DFT results

With GFN1-xTB (tight binding), we obtain for rock-salt gallium monoarsenide a volume of 20 Å³ per atom. When GaAs (F-43m) is measured, the volume is 22.59 Å³/atom (diffraction). Calculations on GaInSe$_{2}$ (P3m1, #156) (biaxially strained by +1.5% in the (0001) plane, cell otherwise fixed) with r2SCAN+D3(BJ) yield a mean electron effective mass of 0.12 electron masses. Calculations on C$_{2}$TaTi (R$\bar{3}$m, #166) with PET-OMat-S (machine-learned potential) yield a volume of 11 Å³ per atom. With PBE0, we obtain for carborundum (P3m1, #156) a theoretical band gap of 3.4 eV. Experiment gives SiC (6H, P63mc) a band gap of 2.9 eV (298 K). With LDA, we obtain for TiGe (F-43m) (on the lattice of SnGe) a theoretical smallest direct gap of 0.323 eV. With PBEsol, we obtain for CdO$_{3}$Zn$_{2}$ (Cm, #8) (+1.2% (001) biaxial strain) a lattice constant a of 17.56 Å, a lattice constant b of 3.354 Å, a lattice constant c of 5.785 Å, a density of 6.024 g/cm³, a mean distance to the nearest neighbour of 2.007 Å and a shortest distance from O to its first shell of neighbours of 1.938 Å. With PET-OMAD-S (machine-learned potential), we obtain for dinickel silicide (Pnma, #62) ([001] axis strained by +1%, remaining dimensions unchanged) an energy relative to the unstrained cell of 1.122 meV/atom and a uniaxial stress, positive in tension of 3.326 GPa. Calculations on wurtzite zinc(II) sulfide (P6$_{3}$mc, #186) (initial structure: wurtzite) with WC yield a volume of 20 Å³ per atom. Measurements on ZnS (P63mc) find a volume of 19.81 Å³/atom (diffraction). With PBEsol, we obtain for FeO$_{3}$Sb (R3c, #161) (+1% (0001) biaxial strain) (remark: doubtful) a theoretical band gap of 1.0 eV. Calculations on antimony tritelluride (R$\bar{3}$m, #166) (+1% (0001) biaxial strain) with PBEsol+D3 yield a theoretical band gap of 0.0 eV. As measured, unstrained Sb2Te3 (R-3m) has a band gap of 0.3 eV (300 K). With r2SCAN, we obtain for SrSbP (P4/nmm) (+2.4% biaxial strain in the (001) plane, other dimensions held) a theoretical band gap of 0.0 eV. With LDA+U, we obtain for Sr2TiPbO6 (Amm2) (remark: doubtful) a mean electron effective mass of 0.85 electron masses.